| compound | symmetry | system | functional | result | experiment |
|---|---|---|---|---|---|
| orthorhombic dinickel silicide | - | -1% uniaxial strain parallel to [010] | PBEsol | N(E) within ~0.4 eV of E<sub>F</sub> 0.410 states/eV per atom; E(ε) − E(0) 0.747 meV atom⁻¹; tension-positive uniaxial stress -2.403 GPa | - |
| iron(II) oxide | P6<sub>3</sub>/mmc, No. 194 | ++− spin pattern | PBEsol | N(E) within ~0.4 eV of E<sub>F</sub> 1.036 states/eV per atom; spin polarization around the Fermi energy -22.44 %; maximum atom-resolved spin moment 3.392 μ_B | FeO (Fm-3m): ordered moment = 4.03 μB (for Fe, for the composition Fe₀.₉₉O, at 8 K, by neutron diffraction, on a powder) |